Within DFT (PBEsol), Ti3NbC2N2 in R3m, #160 (uniaxial strain ε = -1.5% along [11-20]) is found to have a volume per atom of 9.8 Å³/atom. OsRhPtNi in Pmmm, #47 (under biaxial strain of +1.2% in the (010) plane) was studied in MACE-MPA-0 (machine-learned potential), where its E(ε) − E(0) equals 4.677 meV atom⁻¹ and its half-trace of the in-plane stress tensor (compression negative) equals 4.377 GPa. BaSrZrS4 in P21/m, #11 was studied in DFT (r2SCAN), where its heat of formation equals -2.13 eV atom⁻¹. Ag3SO3F3 in R3, #146 was studied in SevenNet-0 (machine-learned potential), where its heat of formation equals -0.94 eV atom⁻¹. Within MACE-MPA-0 (machine-learned potential), Lu3PtAu2 in P4/mmm, #123 is found to have a heat of formation of -1.03 eV atom⁻¹. Within DFT (r2SCAN), La2Pd3Au4 in Fmmm, #69 (under biaxial strain of -3% in the (100) plane) is found to have an a-axis lattice constant of 5.638 angstrom, a lattice parameter b of 9.121 angstrom, a c-axis length of 13.56 angstrom, a theoretical density of 13.19 g/cm^3, a mean nearest-neighbour distance of 2.781 angstrom and a shortest La nearest-neighbour distance of 3.065 angstrom. SiF4 in I-43m was studied in AFQMC, where its cohesion energy equals 5.040 eV atom⁻¹. Within r²SCAN+D3(BJ), RbH2I in Pmmn, #59 (remark: doubtful: it relaxed to a cell whose proportions differ from the given one's by over 8%) is found to have a heat of formation of -0.94 eV atom⁻¹. PdTeO3 in P21/m, #11 was studied in hybrid DFT (HSE06), where its computed min. direct gap equals 2.425 eV and its median ħω of optical transitions equals 7.085 eV. Within vdW-DF-C09, Re2MoSe2Te4 in P3m1, #156 is found to have a magnetization M of 0.08 μB per atom. Within PET-OMat-S (machine-learned potential), CaGd3Cd12 in P-6m2, #187 is found to have a volume per atom of 24.7 Å³/atom. SrIr3Al2 in P6/mmm, #191 (with the lattice vectors of SrIr3Ga2) was studied in SCAN+rVV10 (remark: doubtful), where its DOS within ~0.2 eV of EF equals 0.509 states/eV per atom. Cu3Fe2Co in Pm was studied in DFT (PBEsol), where its computed E_gap equals 0.00 eV. Within DFT (PBEsol), NiCu10Al3 in P3m1, #156 is found to have a volume per atom of 12.0 Å³/atom. PbGe7SeTe7 in Cm, #8 was studied in PET-OMat-S (machine-learned potential), where its bulk modulus B equals 30 GPa. Mg3Pd4In2 in P-3m1, #164 was studied in HSEsol, where its volume per atom equals 16.6 Å³/atom. Within DFT (PBEsol), ScAuS2 in R-3m, #166 is found to have a volume per atom of 18.4 Å³/atom. Within DFT (r2SCAN), Cs2NpCl6 in Fm-3m, #225 is found to have a magnetization M of 0.33 μB per atom. Within HSEsol, TiCo6Ge5 in Cmmm is found to have a computed E_gap of 0.00 eV. Within hybrid DFT (HSE06), Cs2SnBrCl3I2 in Aem2, #39 is found to have a theoretical density of 3.810 g/cm^3, a mean nearest-neighbour distance of 2.891 angstrom, an a-axis lattice constant of 11.27 angstrom, a lattice parameter b of 11.30 angstrom and a c-axis length of 11.29 angstrom. GaPbIO6 in P312, #149 was studied in QSGW, where its computed min. direct gap equals 5.050 eV. Within HSEsol, Cu2ZnSi2 in C2/m, #12 (under biaxial strain of +2% in the (001) plane) is found to have a computed E_gap of 0.00 eV. Ni2Cu2Al3 in I4mm, #107 was studied in r²SCAN+rVV10, where its DOS within ~0.2 eV of EF equals 0.328 states/eV per atom. Within vdW-DF3-opt1, magnesium tantalate (MgTa2O6) in P42/mnm, #136 (uniaxial strain ε = +1.5% along [110]) is found to have a computed E_gap of 2.92 eV. In experiments on MgTa2O6 (P42/mnm), the optical gap is 4.28 eV (at an unstated temperature, from the absorption edge in transmission, on a single crystal).